First-principles data

GGA-PBE run on tetragonal Sr2HfTiO6 (strontium hafnium titanium oxide) [#87] finished: unit-cell edge length a = 5.670 angstrom, cell length c = 8.121 angstrom, density ρ = 6.329 g/cm³, average nearest-neighbor distance ⟨d_NN⟩ = 2.123 angstrom, distance from hafnium to the closest atom in its first coordination shell = 2.077 angstrom, longest Hf–neighbour distance in the first coordination sphere = 2.078 angstrom
LDA run on NbReS4 (niobium rhenium sulfide), nanosheet, +0.8% in-plane biaxial strain finished: ionization potential (IP) = 5.92 eV
GGA-PBE run on TaSi2C2Sn [P3m1] (remark: doubtful: it includes the strain energy of another functional's geometry) finished: E_form = 0.22 eV atom⁻¹
r²SCAN run on monoclinic Ti2CuAl3 intermetallic [#8], (010) plane strained biaxially by +0.75% finished: unit-cell edge length a = 9.107 angstrom, b-axis length = 3.797 angstrom, cell length c = 5.639 angstrom, density ρ = 4.374 g/cm³, average nearest-neighbor distance ⟨d_NN⟩ = 2.684 angstrom, distance from titanium to the closest atom in its first coordination shell = 2.694 angstrom
GFN1-xTB (tight binding) run on rhombohedral ordered Sn0.2Ge0.1Si0.7 [#160] finished: compression modulus = 71 GPa
GGA-PBEsol run on stishovite (silica) finished: C33 = 716.3 GPa, C44 = 241.6 GPa [measured: C33 776 GPa (stishovite (rutile structure), 298 K), C44 252 GPa (stishovite (rutile structure), 298 K)]
RPBE run on Mn6GeSi [P4/mmm] (remark: not the ground state; doubtful: it includes the strain energy of another functional's geometry) finished: E_form = -0.12 eV atom⁻¹
PBEsol+U run on cubic perovskite magnesium titanate, under an applied pressure of 8 GPa finished: V/N = 10.9 A^3/atom [measured: MgTiO3 (R-3) at ambient pressure: volume 10.25 Å³/atom (diffraction)]
r2SCAN+D4 run on trigonal NaInBr4 (sodium indium bromide) [#156] (remark: without LO-TO splitting) finished: maximum zone-center phonon frequency (no LO-TO splitting) = 183 cm⁻¹
PET-MAD-S 1.6+D3(BJ) (machine-learned potential) run on triclinic Al3GaB2N6 [#1] finished: polycrystalline shear modulus in the Voigt-Reuss-Hill approximation = 161.9 GPa, Young's modulus E in the Hill approximation = 399.8 GPa, Poisson's ratio (Voigt–Reuss–Hill average) = 0.234, empirical Vickers hardness estimate = 24.45 GPa, isotropic aggregate V_P = 10.72 km/s, shear sound speed (polycrystalline) = 6.313 km/s
GGA-PBE run on ScAlN2 [R-3m] finished: unit-cell edge length a = 3.057 angstrom, cell length c = 14.81 angstrom, density ρ = 4.154 g/cm³, average nearest-neighbor distance ⟨d_NN⟩ = 2.128 angstrom, minimum pair distance r_min around Al sites = 2.101 angstrom
PBE+D3(BJ) run on tetragonal lithium metaarsenite [#99], in the unit cell of LiSbO2 finished: frequency of the lowest Γ-point optical mode (negative values denote imaginary frequencies) = -300.2 cm⁻¹, average high-frequency dielectric constant = 6.937, direction-averaged n(0) = 2.634
PET-OMAD-S (machine-learned potential) run on TiZrC2 [P4/mmm] finished: polycrystalline shear modulus in the Voigt-Reuss-Hill approximation = 145.0 GPa, Young's modulus E in the Hill approximation = 357.6 GPa, C11 = 415.7 GPa, C12 = 167.3 GPa, C13 = 87.57 GPa, C33 = 493.5 GPa
MACE-MPA-0 (machine-learned potential) run on trigonal Cu2InGaO4 (copper indium gallium oxide) [#164], ε_biax = +2.4% in the (0001) plane, all other strains zero finished: frequency of the lowest Γ-point optical mode (negative values denote imaginary frequencies) = 40.28 cm⁻¹
LDA run on tetragonal Sn3CuO4 (tin copper oxide) [#99] finished: net magnetic moment μ = 0.00 Bohr magnetons per atom
r²SCAN run on monoclinic Co2AgCu3 intermetallic [#6] finished: density of electronic states g(E) within roughly 0.2 eV on either side of the Fermi level = 0.553 states/eV per atom, spin polarization P close to the Fermi level = -49.16 %, maximum spin magnetic moment on a single atom = 1.956 μB